Computed values

HfTiGeSi3 (space group C2), +1.2% biaxial strain in the (001) plane
functional: DFT (PBE)
average volume per atom: 16.0 Å³/atom

W2TiVO8 (space group Pmmm)
functional: r2SCAN meta-GGA
remark: doubtful
average volume per atom: 10.7 Å³/atom

Bi4AsO4I (space group C2/m), +1.5% uniaxial strain along [001]
functional: DFT (PBEsol)
average volume per atom: 19.7 Å³/atom

ordered W0.25Mo0.75 (space group C2/m), atomic ordering with Immm symmetry
functional: PET-OMat-S (machine-learned potential)
average volume per atom: 15.9 Å³/atom

MnBiTe3 (space group C2/m)
functional: rev-vdW-DF2
average volume per atom: 29.9 Å³/atom

marcasite-type RuAs2 (space group Pnnm), -1.5% [010] uniaxial strain
functional: r2SCAN meta-GGA
average volume per atom: 16.7 Å³/atom
expt.: unstrained RuAs2 (Pnnm): volume = 16.61 Å³/atom (diffraction)

19H-SiC (space group P3m1), +2.25% equibiaxial strain in (11-20)
functional: Tersoff (force field)
remark: doubtful: the cell isn't fully relaxed
average volume per atom: 10.2 Å³/atom
expt.: unstrained SiC (P3m1): volume = 10.34 Å³/atom (diffraction)

BiGaN2 (space group R-3m)
functional: r2SCAN meta-GGA
average volume per atom: 13.0 Å³/atom

Al4TeSeS2 (space group P3m1), +1.5% equibiaxial strain in (0001)
functional: PBE+D3
average volume per atom: 25.4 Å³/atom

ZrSi3C2Ge2 (space group R3m), at 5 GPa
functional: PET-OMAD-S (machine-learned potential)
average volume per atom: 14.3 Å³/atom

InGa2As3 (space group Cm)
functional: DFT-LDA
average volume per atom: 24.0 Å³/atom

Ag2PbSnS4 (space group C2/m)
functional: DFT (PBE)
average volume per atom: 21.4 Å³/atom

theta-Al2O3 (space group C2/m)
functional: DFT (PBE)
average volume per atom: 9.6 Å³/atom
expt.: volume = 9.37 Å³/atom (diffraction)

GeO (space group Cmc2_1), at 1 GPa
functional: DFT-LDA
average volume per atom: 13.4 Å³/atom

Sn5Si7 (space group Cm)
functional: DFT (PBEsol)
average volume per atom: 25.5 Å³/atom

L12 ScIr3 (space group Pm-3m)
functional: DFT (PBE)
average volume per atom: 15.3 Å³/atom

PbCdS2 (space group R-3m)
functional: DFT-LDA
average volume per atom: 22.1 Å³/atom

Na2BiSbO6 (space group R3), -1% biaxial strain in the (0001) plane
functional: DFT (PBE)
average volume per atom: 14.2 Å³/atom

trigonal Te (space group P3_221)
functional: vdW-DF2
remark: doubtful: it relaxed to a cell whose proportions differ from the given one's by over 8%
average volume per atom: 41.1 Å³/atom
expt.: volume = 34.00 Å³/atom (diffraction)

Mo4SSeTe6 (space group Pm), +0.5% [010] uniaxial strain
functional: PBE+D3(BJ)
average volume per atom: 22.7 Å³/atom

MgLa2MoO6 (space group R-3)
functional: DFT (PBE)
average volume per atom: 12.8 Å³/atom

Ni2InSb (space group Pmn2_1)
functional: PET-OMat-S (machine-learned potential)
average volume per atom: 17.0 Å³/atom

rock-salt InN
functional: revPBE
average volume per atom: 13.2 Å³/atom
expt.: InN (P63mc): volume = 15.39 Å³/atom (diffraction)

TiMoN2 (space group P6_3/mmc)
functional: DFT (PBEsol)
average volume per atom: 9.6 Å³/atom

In5PAs4 (space group I-4), -1% uniaxial strain along [100]
functional: PBE+D3(BJ)
average volume per atom: 27.9 Å³/atom

LiH2N (space group Pccn)
functional: vdW-DF-C09
average volume per atom: 7.3 Å³/atom
expt.: LiH2N (I-4): volume = 8.13 Å³/atom (diffraction)

Si4GeSn3 (space group P2), -1% biaxial strain in the (001) plane
functional: GFN1-xTB (tight binding)
average volume per atom: 24.6 Å³/atom

Al3InAs4 (space group P-43m), +0.5% uniaxial strain along [110]
functional: DFT (PBE)
average volume per atom: 24.9 Å³/atom

W3MoIr2Cu2 (space group Pm), -3% biaxial strain in the (010) plane
functional: DFT (PBEsol)
average volume per atom: 13.6 Å³/atom

Cd4MnTe5 (space group Imm2)
functional: DFT (PBE)
average volume per atom: 34.9 Å³/atom

Sr3Hf2TaO9 (space group P-3m1)
functional: revPBE
average volume per atom: 14.2 Å³/atom

TlCrSiO4 (space group P2_13)
functional: PBE+U
average volume per atom: 18.1 Å³/atom